Calculated properties

Formula & Space group & Method & Volume per atom [Å³/atom] & observed \\
\hline
B2 HfPt & Pm-3m, no. 221 & MACE-MPA-0 (machine-learned potential) & 18.5 & volume 16.85 Å³/atom (diffraction) \\